Simulation summary

Au4 B1 Si1 (C2/m) | hybrid DFT (HSE06) | formation energy: 0.38 eV/atom
Hf1 Se4 Sn1 (P1̄), P1̄ ordering, 58% unlike pairs | r²SCAN+D3(BJ) | density: 6.430 g/cm³ | mean distance to the nearest neighbour: 2.670 Å | lattice constant a: 8.545 Å | lattice constant b: 8.606 Å | lattice constant c: 10.06 Å
C₂₈H₂₄N₂O₄S₄ (P1̄), at p = 0.5 GPa | r²SCAN+D4 | mean electron effective mass: 2.00 m_e
Ni2 Ta3 V1 (Fmm2) | DFT (PBEsol) | volume: 14.6 Å³/atom
borazine (BNH₂), at p = 2 GPa | r²SCAN+D3(BJ) | lowest optical phonon at the zone centre (negative if imaginary): 67.51 cm⁻¹
Cu2 Ni1 Sn1 (R3m) | DFT (r2SCAN) | volume: 13.5 Å³/atom; vs measured: Cu2 Ni1 Sn1 (Fm-3m): volume = 13.26 Å³/atom (diffraction)
Ga2 S1 Te1 (P4/mmm) | SCAN | density of states within about 0.2 eV of the Fermi level: 0.319 states/eV per atom | mean Fermi velocity: 9.267 10⁵ m/s
Cu1 O4 Rb1 W1 (I4̄) | AM05 | volume: 19.5 Å³/atom
CrIr2Sn (Fm-3m) | DFT (PBEsol) | lowest optical phonon at the zone centre (negative if imaginary): 106.5 cm⁻¹
NaAgTa2N4 (P1), at 4 GPa | DFT (r2SCAN) | volume: 14.6 Å³/atom
As4 Au4 Y3 (Immm) | hybrid DFT (HSE06) | theoretical band gap: 0.00 eV
Ca1 La2 O4 (Fd3̄m) | DFT (r2SCAN) | shear modulus (Hill average): 36.62 GPa | Young's modulus (Hill average): 97.53 GPa | elastic constant C11: 137.6 GPa | elastic constant C12: 76.10 GPa | elastic constant C44: 41.15 GPa
Ge1 Ru4 Si1 (Pmc2₁) | BEEF-vdW | density of states within about 0.4 eV of the Fermi level: 0.904 states/eV per atom
Pt1 Sn1 Zr6 (Pm3̄) | PET-OMAD-S (machine-learned potential) | formation energy: -0.50 eV/atom
Ge2 Li1 P3 (Cc) | DFT (r2SCAN) | density: 3.359 g/cm³ | mean distance to the nearest neighbour: 2.314 Å | lattice constant a: 6.640 Å | lattice constant b: 11.73 Å | lattice constant c: 6.555 Å | β of the conventional cell: 108.2 °
Co2 Ga1 Hf2 In1 Ir2 (P4̄m2), -1% (001) biaxial strain | DFT (PBEsol) | density of states within about 0.2 eV of the Fermi level: 0.605 states/eV per atom | energy relative to the unstrained cell: 3.398 meV/atom | mean in-plane stress, positive in tension: -3.471 GPa